DFT results

Compound  Space group  System  Functional  Remark  Result  lab value
witherite (BaCO3)  Pnma  -  HSE06+D3  -  theoretical band gap 6.33 eV  -
fluorite CdF2  Fm-3m  -  hybrid DFT (HSE06)  -  lattice constant a 5.418 Å  a = 5.39 Å (cF12)
orthorhombic TiOCl  No. 59  -  optB86b-vdW  -  elastic constant C33 29.9 GPa; elastic constant C44 16.3 GPa; elastic constant C66 44.6 GPa  -
monoclinic HgSb4S8  No. 15  using the r2SCAN-rVV10 relaxed structure  DFT (r2SCAN)  of the electrons alone, at long wavelengths  refractive index 3.20; birefringence 0.653  -
B20 CoSi  P213  -  revTPSS  -  volume 10.5 Å³/atom  -
L12 LuPt3  -  -  revPBE+D3  -  lattice constant a 4.015 Å  a = 4.027 Å (X-ray powder diffraction)
Mn4Nb2O9  P-3c1  -  PBE0  -  spin moment of Mn 4.22 μB  ordered moment = 5 μB (for Mn, approximate, neutron diffraction)
tetragonal Mn2Sb  -  -  r²SCAN+rVV10  -  energy of formation -0.18 eV/atom  formation enthalpy = -0.09535 eV/atom (powder, 298 K, high-temperature direct synthesis calorimetry)
Heusler Rh2MnSn  -  -  r²SCAN+D3  -  lattice constant a 6.224 Å  a = 6.252 Å (L21, 298 K)
hexagonal Ta4AlC3  No. 194  -  HSE06+D3  -  isotropic shear modulus 180 GPa; isotropic Young's modulus 443 GPa; isotropic Poisson's ratio 0.230; elastic constant C11 508 GPa; elastic constant C12 176 GPa; elastic constant C13 167 GPa  shear modulus = 132 GPa, Young's modulus = 324 GPa (β, 413 MAX phase), Poisson's ratio = 0.23 (β)
diamond cubic Si  Fd-3m  -  DFT (PBEsol)  -  static permittivity 13.3  static permittivity = 12 (diamond)
akimotoite (MgSiO3)  -  -  r²SCANh  -  energy of formation -2.99 eV/atom  formation enthalpy = -1490 kJ/mol (ilmenite, 298 K)